First-principles data

1. Ga1 In2 P3 (space group I-4m2): PET-OMat-S+D3(BJ) (machine-learned potential) bulk modulus B<sub>0</sub> 70 GPa
2. Ge1 Si5 (space group P3m1): GGA-PBE m<sub>h</sub>* (harmonic average over directions) 0.219 m_e
3. In1 N1: SevenNet-0 (machine-learned potential) average volume per atom 16.1 Å³/atom; vs experimental value: volume 15.39 Å³/atom (diffraction)
4. PbSi5C5Sn (space group P3m1): MACE-MPA-0 (machine-learned potential) (remark: without LO-TO splitting) top zone-centre optical mode 785 1/cm
5. Cr1 Mn1 P8 (space group C2): GGA-PBE density of states within about 0.2 eV of the Fermi energy 0.280 states/eV per atom, spin polarization P close to the Fermi level 54.18 %, maximum spin magnetic moment on a single atom 0.986 μB
6. ZrBeSi (space group P63/mmc), -3% biaxial strain in the (11-20) plane: SCAN lowest zone-center optical phonon frequency (negative if imaginary) 190.4 1/cm
7. As1 Cd2 Mg1 P1 (space group P3m1), +1.2% uniaxial strain along [11-20]: GGA-PBE E<sub>strained</sub> − E<sub>unstrained</sub> 0.329 meV/atom, uniaxial stress (+ tensile, − compressive) 0.426 GPa
8. MgZnO2 (space group Pm), +1% biaxial strain in the (010) plane: rigid-ion Morse (force field) average volume per atom 11.9 Å³/atom
9. Co1 Na2 O4 Sn1 (space group C2/m), +2% biaxial strain in the (001) plane, other dimensions held: GGA-PBE (remark: doubtful: the gap is so narrow that the bands may be inverted) m<sub>h</sub>* (harmonic average over directions) 6.219 m_e
10. Eu1 Ge2 P2 (space group P4<sub>2</sub>mc): PBE+U maximum spin magnetic moment on a single atom 6.740 μB
11. Co1 Ni1 Ru2 (space group P-6m2), on the lattice of MoRu2Ni: GGA-PBE magnetization M 0.22 μ_B/atom
12. O4 Ta1 Y1 (space group P2<sub>1</sub>/c): r²SCAN electron band mass 0.67 m_e
13. Au1 Pb4 (space group Ccce), +1.8% shear strain between [100] and [001]: MACE-MPA-0 (machine-learned potential) E<sub>strained</sub> − E<sub>unstrained</sub> 0.337 meV/atom, shearing stress 0.200 GPa
14. Co2 K1 O6 Y1 (space group P4/mmm): GGA-PBEsol density of states within about 0.2 eV of the Fermi energy 0.675 states/eV per atom, spin polarization P close to the Fermi level -44.69 %, maximum spin magnetic moment on a single atom 1.365 μB
15. Au2 Cs1 Rb1 (space group Fm-3m): GGA-PBE bulk modulus B<sub>0</sub> 11 GPa
16. Cu1 Hg1 Na1 (space group P-6m2): RPBE (remark: doubtful: it relaxed to a cell whose proportions differ from the given one's by over 8%) bulk modulus B<sub>0</sub> 38 GPa
17. Al (space group I4/mmm): DFT-LDA average volume per atom 16.4 Å³/atom; vs experimental value: Al (Fm-3m): volume 16.41 Å³/atom (diffraction)
18. C2 Si1 Ti1 (space group P3m1), +2.4% biaxial strain in the (0001) plane: GGA-PBE (remark: doubtful) electron band mass 0.29 m_e
19. Y4CdAs4S (space group R3m), -1% uniaxial strain along [0001]: GGA-PBE calculated lowest direct band-gap energy E<sub>dir</sub> 1.481 eV
20. B2 Cl1 La1 O4 (space group P-1): r²SCAN m<sub>h</sub>* (harmonic average over directions) 2.352 m_e
21. La4Y2O9 (space group C2/m): r²SCAN electron band mass 1.22 m_e
22. Al9 Ba1 Fe2 (space group P6/mmm), -1.5% biaxial strain in the (0001) plane: GGA-PBE calculated bandgap energy 0.00 eV; vs experimental value: unstrained Al9 Ba1 Fe2 (hexagonal Al9 Ba1 Fe2 type, P6/mmm): band gap 0 eV (metallic, no gap)
23. MnFePt6 (space group P4/mmm), +1.6% biaxial strain in the (100) plane, other dimensions held: GGA-PBEsol average distance from each atom to its closest neighbor 2.742 Å, shortest bond length from Pt to its first coordination sphere 2.737 Å, longest Pt–neighbour distance in the first coordination sphere 2.797 Å
24. Hf1 Nb1 O6 Pb2 (space group P4/mmm), -3% uniaxial strain along [100]: GGA-PBEsol density of states within about 0.2 eV of the Fermi energy 0.340 states/eV per atom